| crystal | case | theory | atomic volume [Å^3/atom] | observed |
|---|---|---|---|---|
| tetragonal YC2 | (001) biaxial strain, ε = +1% | DFT (r2SCAN) | 14.2 | unstrained YC2 (I4/mmm): volume 13.95 Å³/atom (diffraction) |